Compound & Space group & System & experiment & Theory & Remark & Result \\
\hline
tetragonal BaTiO$_{3}$ & - & -1% (110) biaxial strain & unstrained BaTiO3 (P4mm): volume = 12.86 Å³/atom (diffraction) & PBEsol & - & V/N 12.6 Å³ per atom \\
HfRhGe & P$\bar{6}$2m, hexagonal & +2% (0001) biaxial strain & - & r2SCAN & - & ε$_{zz}$ (z normal to the (0001) plane) -2.482 % \\
Cd$_{2}$PbP$_{2}$ & P$\bar{4}$m2, tetragonal & lattice parameters set to Mg$_{2}$PbP$_{2}$ values & - & PBE & - & compression modulus 76 GPa \\
ordered Hf$_{0.5}$Zr$_{0.5}$O$_{2}$ & Cmmm, orthorhombic & +3% (001) biaxial strain & - & PBE & - & calculated VBM–CBM gap 3.42 eV \\
ordered ZnSn$_{0.5}$Ge$_{0.5}$O$_{3}$ & R3, rhombohedral & - & - & r2SCAN & doubtful: it includes the strain energy of another functional's geometry & ΔE$_{f}$ -1.76 eV per atom \\
MgPb2S2Se & Immm & -1.2% biaxial strain in the (001) plane & - & PET-MAD-S 1.6 (machine-learned potential) & - & E$_{strained}$ − E$_{unstrained}$ 2.308 meV/atom; avg. in-plane stress (+ = tension) -1.266 GPa \\
Sc2Ge2S5 & P-3m1 & - & - & HSE06 & - & calculated VBM–CBM gap 1.36 eV \\
ordered WVGe$_{1.5}$Si$_{2.5}$ & Pm, monoclinic & - & - & r2SCAN & - & ΔE$_{f}$ -0.20 eV per atom \\
ordered Mg$_{0.5}$Zn$_{0.5}$SiN$_{2}$ & Pc, monoclinic & ε = +2.4% along [010], all other strain components zero & - & vdW-DF2 & - & calculated direct gap E$_{g}$,dir 4.162 eV \\
WO$_{3}$ & Pm$\bar{3}$m, cubic & - & - & vdW-DF-C09 & - & lowest zone-centre optic mode frequency (negative when imaginary) -249.2 cm-1 \\
SnBi$_{2}$Te$_{4}$ & Fmmm, orthorhombic & - & - & PET-OMAD-S (machine-learned potential) & - & V/N 33.9 Å³ per atom \\
vacancy-ordered double perovskite Cs$_{2}$SnI$_{6}$ & - & -1% (110) biaxial strain & - & HSE06@PBE & - & calculated direct gap E$_{g}$,dir 0.907 eV \\
Sb$_{2}$Te$_{2}$S & R3m, rhombohedral & - & - & PBE+D3(BJ) & - & direction-averaged hole mass m$_{h}$ (harmonic mean) 0.179 mₑ; isotropic shear modulus μ (Hill approximation) 25.41 GPa; Young's modulus (Voigt–Reuss–Hill average) 63.32 GPa; elastic stiffness constant C$_{11}$ 85.66 GPa; elastic stiffness constant C$_{12}$ 26.32 GPa \\
NbNiGe & Pnma & - & - & PBE & - & ΔE$_{f}$ -0.50 eV per atom \\
double perovskite barium ferromolybdate & - & -0.75% uniaxial strain parallel to [111] & unstrained Ba2FeMoO6 (Fm-3m): ordered moment = 4.1 μB (for Fe, 10 K, neutron powder diffraction) & PBEsol & - & D(E) averaged from about 0.2 eV below to about 0.2 eV above E$_{F}$ 0.190 states/eV per atom; spin polarisation in the vicinity of the Fermi level -100 %; highest spin magnetic moment among all atomic sites 3.691 μ_B; E$_{strained}$ − E$_{unstrained}$ 0.592 meV/atom; uniaxial stress (tension positive) -1.786 GPa \\
InS & - & nanosheet, uniaxial strain ε$_{yy}$ = +0.75%, y in-plane and ⊥ shortest lattice vector & - & PBE & - & m$_{e}$* 0.24 mₑ \\